beta-MgCl2 (P-3m1): calculated and measured properties

Volume. Measurements give 22.68 Å³/atom (diffraction). Calculations give 22.2 Å³/atom with MACE-MPA-0+D3(BJ) (machine-learned potential), 21.56 Å³/atom with PBEsol+D3, 20.72 Å³/atom with PBEsol+D3(BJ), 22.5 Å³/atom with SevenNet-0+D3(BJ) (machine-learned potential), 22.17 Å³/atom with r2SCAN+D4, 20.94 Å³/atom with PET-OMAD-S+D3(BJ) (machine-learned potential), 22.26 Å³/atom with CHGNet 0.3.0+D3(BJ) (machine-learned potential), 20.82 Å³/atom with DFT (LDA), 21.98 Å³/atom with vdW-DF3-opt2, 22.12 Å³/atom with rev-vdW-DF2, 21.65 Å³/atom with SevenNet-l3i5+D3(BJ) (machine-learned potential), 22.07 Å³/atom with PBE+D3(BJ), 21.97 Å³/atom with PET-OMat-S+D3(BJ) (machine-learned potential) and 21.77 Å³/atom with r2SCAN+D3(BJ).

Lattice constant c. Experiment gives 5.927 Å (diffraction). Calculations give 5.848 Å with PBE+D3(BJ), 5.796 Å with r2SCAN+D3(BJ), 5.786 Å with rVV10 and 5.804 Å with rev-vdW-DF2.

Lattice constant a. In the lab it is 3.641 Å (diffraction). Calculations give 3.607 Å with r2SCAN+D3(BJ), 3.63 Å with rev-vdW-DF2, 3.657 Å with rVV10 and 3.62 Å with PBE+D3(BJ).